DFT results

Crystal & Symmetry & System & Theory & Volume [Å3/atom] & expt. \\
\hline
2H-WSSe & - & - & r2SCAN+rVV10 & 19.4 & - \\
GeSi2N4 & P21/m & +1.6% uniaxial strain along [001] & PET-OMAD-S (machine-learned potential) & 11.2 & - \\
C15 SrAl$_2$ & - & - & DFT (PBEsol) & 23.0 & - \\
Cu & - & - & DFT (PBEsol) & 11.3 & volume = 11.58 Å³/atom (diffraction) \\
W$_3$Mo & P2/m, #10 & uniaxial [100] strain of -1.5% & DFT-LDA & 15.3 & - \\
Pb$_6$SSe$_2$Te$_3$ & C2/m, #12 & - & DFT (PBE) & 32.0 & - \\
Cu6Al5 & C2/c & +2% biaxial strain in the (001) plane & EAM (force field) & 14.6 & - \\
ScVW & Imma & - & DFT (PBE) & 17.7 & - \\
CuGaCd & Pmmm & - & PET-MAD-S 1.6 (machine-learned potential) & 17.9 & - \\
PbS & F$\bar{4}$3m, #216 & - & PET-OMat-S (machine-learned potential) & 36.4 & PbS (Fm-3m): volume = 26.15 Å³/atom (diffraction) \\
Na6CdCl8 & Fm-3m & - & PBE+D3 & 23.8 & - \\
Rb$_7$MnP$_4$ & Pmn2$_1$, #31 & - & DFT (PBE) & 34.8 & - \\
Zn$_2$SSe & P3m1, #156 & biaxially strained by +2% in the (0001) plane & DFT (PBEsol) & 21.3 & - \\
SnTe & F-43m & - & DFT-LDA & 42.6 & SnTe (Fm-3m): volume = 31.45 Å³/atom (diffraction) \\
PbCdS$_2$ & P4/mmm, #123 & - & DFT (PBE) & 23.9 & - \\
rock-salt RbCl & - & at 1.5 GPa & DFT-LDA & 30.6 & RbCl (Fm-3m) at ambient pressure: volume = 35.60 Å³/atom (diffraction) \\